Computed values

With PBE+D3(BJ), we obtain for a free-standing 2D crystal of ZnSn₂O₃ (P2₁/m, no. 11) (2 layers) an E_vac − E_VBM of 4.34 eV.
With optB88-vdW, we obtain for WSSe (P6̄m2, no. 187) a theoretical E_gap of 0.84 eV. Experimentally, WSSe (P3m1) has an optical gap of 1.84 eV (film, 1 layer, photoluminescence band centre).